Calculated properties

CuRuO4 [Pnc2] by HSE06 -> cell volume per atom 9.9 Å³ per atom
RaW₃O₁₀ [P2₁/c] by r2SCANh -> cell volume per atom 14.4 Å³ per atom
cubic magnesium germanide by r²SCAN -> cell volume per atom 21.4 Å³ per atom
Ba5Bi3F [Pnma] by r2SCAN+rVV10 -> cell volume per atom 39.9 Å³ per atom
HfTi₂N₂ [Immm] by r²SCAN -> cell volume per atom 12.3 Å³ per atom
Li₅PSe₄Cl₂ [Cm] by rev-vdW-DF2 -> cell volume per atom 22.1 Å³ per atom
La2Ni2In [P4/mbm] by r²SCAN -> cell volume per atom 22.5 Å³ per atom
Hf3AlC4 [Pm-3m] by r²SCAN -> cell volume per atom 12.0 Å³ per atom
zincblende cadmium telluride [F-43m] by HSE06+D3 -> cell volume per atom 33.5 Å³ per atom; vs measured: volume = 34.01 Å³/atom (diffraction)
BaNi₅Ge₃ [Cmcm] by r²SCAN -> cell volume per atom 15.5 Å³ per atom
NaSr₂NdTi₄O₁₂ [P-42m] by r2SCAN+rVV10 -> cell volume per atom 11.6 Å³ per atom
Sc₅SbTe₄ [I4/m] by r2SCAN+rVV10 -> cell volume per atom 25.2 Å³ per atom
Y₅SeS₅ [C2/m] by r²SCAN -> cell volume per atom 23.4 Å³ per atom
GeAs₂Te₄ [R-3m] by r2SCAN+rVV10 -> cell volume per atom 27.5 Å³ per atom
HfZr₄C₅ [I4/mmm] by r²SCAN -> cell volume per atom 13.0 Å³ per atom
Ta₂Ni₃S₈ [Pbam] by r²SCAN -> cell volume per atom 18.9 Å³ per atom; vs measured: volume = 18.10 Å³/atom (diffraction)